Simulation summary

TiAlS3 in R32 by r2SCAN+rVV10 => volume 18 A^3/atom
GeS3 in Pna2_1 by r²SCAN => volume 26 A^3/atom
Pd2Mn2Ti3Mg in P4/mmm by r2SCAN+rVV10 => volume 14 A^3/atom
Bi5SnMn2La in P4/mmm by r2SCAN+rVV10 => volume 28 A^3/atom
VInO3 in P6_3mc by r2SCAN+U => volume 12 A^3/atom
Zn3BN3 in I-43m by r²SCAN => volume 12 A^3/atom
MoRuScO6 in Cmm2, no spin by r²SCAN => volume 11 A^3/atom
TcLiO3 in R3c by r²SCAN => volume 10 A^3/atom
Bi2PoTe2 in R-3m by r2SCAN+rVV10 => volume 36 A^3/atom
LaAuSb2 in P4/nmm by r2SCAN+rVV10 => volume 26 A^3/atom [observed: volume 25.66 Å³/atom (diffraction)]
Ga3La5Ba in P6_3/mcm by r²SCAN => volume 30 A^3/atom
Co3Cu2O4 in P1 by r2SCAN+U => volume 12 A^3/atom
Nb4CoSiTe4 in Ibam by r2SCAN+rVV10 => volume 23 A^3/atom
CaSrSi2F12 in P-42m by r²SCAN => volume 12 A^3/atom
SnZn3Se5 in C222_1 by r2SCAN+rVV10 => volume 25 A^3/atom
IrMgAs2Se6 in P2_1 by r2SCAN+rVV10 => volume 22 A^3/atom
TcMgO3 in R3c by r²SCAN => volume 11 A^3/atom
TaInO2 in Pmm2 by r²SCAN => volume 17 A^3/atom
MoCaSrTe4 in P2/m by r²SCAN => volume 32 A^3/atom
manganese metagermanate (MnGeO3) in R3c by r²SCAN => volume 10 A^3/atom [observed: MnGeO3 (Pbca): volume 12.07 Å³/atom (diffraction)]
Pt4Ni9Ti11 in C2/c by r²SCAN => volume 14 A^3/atom
MoYSbO7 in P-1 by r2SCAN+rVV10 => volume 12 A^3/atom
Sc2Zn3N4 in P-3m1 by r²SCAN => volume 11 A^3/atom
Cd4GeTe6 in Cc by HSE06+D3 => volume 31 A^3/atom
MnGeSiO6 in Pmn2_1 by r2SCAN+U => volume 9 A^3/atom
NbLaBaO5 in P3 by r²SCAN => volume 15 A^3/atom
orthorhombic iridium monosilicide by revTPSS => volume 14 A^3/atom [observed: volume 13.99 Å³/atom (diffraction)]
Co2K2O5 in Cmcm by r²SCAN => volume 19 A^3/atom
TiWS4 in P-3m1 by r2SCAN+rVV10 => volume 18 A^3/atom
SnSF2 in P-1 by r2SCAN+rVV10 => volume 19 A^3/atom
Bi2VLu in R-3m by r2SCAN+rVV10 => volume 26 A^3/atom
ZrY2N2S2 in C2/m by r2SCAN+rVV10 => volume 18 A^3/atom